First-principles data

Crystal & Symmetry & System & Theory & Remark & Theoretical bandgap [eV] & experimental value \\
\hline
β-CuCNS & R3m, rhombohedral & -1.6% [11$\bar{2}$0] uniaxial strain & WC & - & 2.15 & CuCNS (β, R3m): optical gap = 3.6 eV (p-type, absorption edge at 345 nm, diffuse reflectance) \\
BaMgAg2As2O8 & P-3 & - & B1WC & - & 3.24 & - \\
ordered Cd$_{0.4}$Zn$_{0.6}$Se$_{0.6}$Te$_{0.4}$ & R3m, rhombohedral & pressure: 1.5 GPa & optB88-vdW & doubtful: the gap is so narrow that the bands may be crossed or inverted & 0.04 & - \\
Sc$_3$NiZn$_2$ & P$\bar{3}$m1, trigonal & pressure: 9 GPa & HSE06 & - & 0.00 & - \\
KNi$_2$S$_2$ & I4/mmm, tetragonal & - & PBEsol+SOC & - & 0.00 & band gap = 0 eV (a metal, no gap) \\
MnPtCo$_3$Ni$_3$ & Amm2, orthorhombic & +1.5% biaxial strain in (010), no Poisson relaxation & PBEsol & - & 0.00 & - \\
RbMgCrBr$_6$ & P312, trigonal & - & M08-HX & - & 5.53 & - \\
Mg2GdAg & I4/mmm & at 3 GPa & HSE06 & - & 0.00 & - \\
C4H7I2NS2 & Cc & - & HISS & - & 3.59 & - \\
MnCoFe$_6$Pt$_2$Ni$_6$ & Cm, monoclinic & - & SOGGA11 & - & 0.00 & - \\
V$_6$MnCo & Pm$\bar{3}$, cubic & - & r²SCAN & - & 0.00 & - \\
Zr$_2$Sn & P6$_3$/mmc, hexagonal & lattice fixed to that of Ti$_2$Sn & LDA & - & 0.00 & - \\